Calculated properties

When YCuAl3 [I4mm] is calculated with DFT (r2SCAN), the resistivity at 300 K is 11.9 μΩ cm. When BCaNNi [P4/nmm] is calculated with DFT (r2SCAN), the resistivity at 300 K is 47.8 μΩ cm. We ran DFT (r2SCAN) on NaPt3B [P6/mmm] and found that its resistivity at 300 K is 8.0 μΩ cm. When NiAs-type CuSn is calculated with DFT (r2SCAN), the resistivity at 300 K is 5.9 μΩ cm. When AcSiTc [P4/nmm] is calculated with DFT (r2SCAN), the resistivity at 300 K is 77.5 μΩ cm. In experiments on In3Y (Pm-3m), the resistivity is 8 μΩ cm (single crystal, 295 K, four-wire resistance). When AuCu3-type In3Y is calculated with DFT-PBEsol, the resistivity at 300 K is 12.8 μΩ cm. When PtSeTe [P3m1] is calculated with DFT (r2SCAN), the resistivity at 300 K is 49.0 μΩ cm. When MgPtRhSc [P4/nmm] is calculated with DFT (r2SCAN), the resistivity at 300 K is 8.1 μΩ cm. Measurements on Cu4KS3 (P4/mmm) find a resistivity of 250 μΩ cm (298 K). When Cu4KS3 [P4/mmm] is calculated with DFT (r2SCAN), the resistivity at 300 K is 82.2 μΩ cm. When Ga2LuPd [Cmcm] is calculated with DFT-PBEsol, the resistivity at 300 K is 21.0 μΩ cm. We ran DFT (r2SCAN) on LiPdPtZn [F-43m] and found that its resistivity at 300 K is 3.5 μΩ cm. We ran DFT-PBEsol on Pd2Si2Y [I4/mmm] and found that its resistivity at 300 K is 14.9 μΩ cm. We ran DFT-PBEsol on Al2GaNb [I4/mmm] and found that its resistivity at 300 K is 15.8 μΩ cm. When PPt5Zn [P4/mmm] is calculated with DFT (r2SCAN), the resistivity at 300 K is 19.0 μΩ cm. We ran DFT-PBEsol on HLiPd [P4/mmm] and found that its resistivity at 300 K is 3.8 μΩ cm. We ran DFT-PBEsol on AcPt2Sb2Sr [P-3m1] and found that its resistivity at 300 K is 28.1 μΩ cm. We ran DFT-PBEsol on IrRh2Sn3 [Amm2] and found that its resistivity at 300 K is 5.8 μΩ cm. We ran DFT-PBEsol on HHgRhSr [P-6m2] and found that its resistivity at 300 K is 9.8 μΩ cm. We ran DFT-PBEsol on Zr2InC MAX phase [P63/mmc] and found that its resistivity at 300 K is 14.7 μΩ cm. When CaCo2Si2 [I4/mmm] is calculated with DFT-PBEsol, the resistivity at 300 K is 11.7 μΩ cm. When BiIrSc [F-43m] is calculated with DFT-PBEsol, the resistivity at 300 K is 28.9 μΩ cm. When LiLuPd2 [P4/mmm] is calculated with DFT-PBEsol, the resistivity at 300 K is 10.6 μΩ cm. We ran DFT-PBEsol on Li2ZnGe [P63/mmc] and found that its resistivity at 300 K is 21.8 μΩ cm. We ran DFT (r2SCAN) on MgIr2Al [P4/mmm] and found that its resistivity at 300 K is 2.1 μΩ cm.